optB88-vdW run on C18H8N4O2 [C2/m], pressurized to 6 GPa finished: computed smallest direct gap = 1.227 eV
CAM-B3LYP run on ordered PbSe0.5S0.5 [P4/mmm], under +3% shear between [001] and [110] finished: computed smallest direct gap = 3.067 eV, energy relative to the unstrained cell = 1.799 meV/atom, shear stress = 0.667 GPa; vs experimental value: unstrained PbSe0.5S0.5 (alloy, Fm-3m): band gap = 0.33 eV (300 K)
DFT-LDA run on Ca2ZnNSb [P2_1/m] finished: computed smallest direct gap = 0.676 eV
AK13 run on Rb2CdSnTe4 [I-42m] finished: computed smallest direct gap = 1.716 eV